Crystal  Symmetry  Case  expt.  Method  Remark  Average volume per atom [A^3/atom]
ZB gallium monoarsenide  -  -  volume 22.59 Å³/atom (diffraction)  PBE  -  24
LaYPt$_4$Ga$_4$  P4mm  -  -  PBEsol  -  18
HfTi2VSi4  Pmmm  -  -  PBE  -  15
HfTi3Si2Ge2  Pm  -  -  PBEsol  -  16
Hf$_4$NbTa$_5$Si$_6$  P3  -  -  PBEsol  -  17
HfZr$_2$SnSe$_8$  I$\bar{4}$  -  -  MACE-MPA-0 (machine-learned potential)  -  25
KFeSe$_2$  C2/c  -3% equibiaxial strain in (001)  -  PBE  not the ground state  26
PtPd$_2$  I4/mmm  -  -  PBE  -  15
L12 MnNi$_3$  -  uniaxial strain ε = -2% along [111]  unstrained MnNi3 (Pm-3m): volume 11.60 Å³/atom (diffraction)  PBE  -  11
Sn$_3$Ge$_2$  R$\bar{3}$m  -  -  rVV10  -  26
Sn2S3Te  P3m1  -1.2% biaxial strain in the (0001) plane  -  PBE+D3(BJ)  -  24
SnPtS$_4$  C2/m  uniaxial strain ε = +1.5% along [001]  -  PET-OMat-S+D3(BJ) (machine-learned potential)  -  21
GeSi$_3$  Cmcm  uniaxial strain ε = +1.5% along [001]  -  PBEsol  -  21
Au2PbS3  Cc  -0.5% uniaxial strain along [010]  -  PET-OMat-S (machine-learned potential)  doubtful  35
Rb2KCs3Cl3Br3  Cmm2  under biaxial strain of +2.4% in the (010) plane  -  PET-OMat-S (machine-learned potential)  -  38
AuInSe$_2$  I4/mcm  -  -  LDA  -  21
Sn$_3$HfZr$_2$O$_9$  Cmmm  -  -  PBE  -  15
wurtzite GaP  P63mc  +0.8% biaxial strain in the (10-10) plane  unstrained GaP (F-43m): volume 20.24 Å³/atom (diffraction)  PBE  -  21
Ru$_2$IrNi  Pmm2  uniaxial strain ε = +0.5% along [100]  -  PBE  -  13
AuCuIn2Sn4  P-3m1  -2.4% biaxial strain in the (10-10) plane  -  PET-OMat-S (machine-learned potential)  -  26
Al$_5$N$_2$PAs$_2$  R3m  uniaxial strain ε = -0.8% along [0001]  -  PET-OMAD-S (machine-learned potential)  -  17
VHI  P63/mmc  at 8 GPa  -  PBE  -  20
Eu4OCl6  P63mc  -  volume 25.15 Å³/atom (diffraction)  PBE+U  -  26
L12 PdAu$_3$  -  uniaxial strain ε = -3% along [001]  -  PBEsol  -  16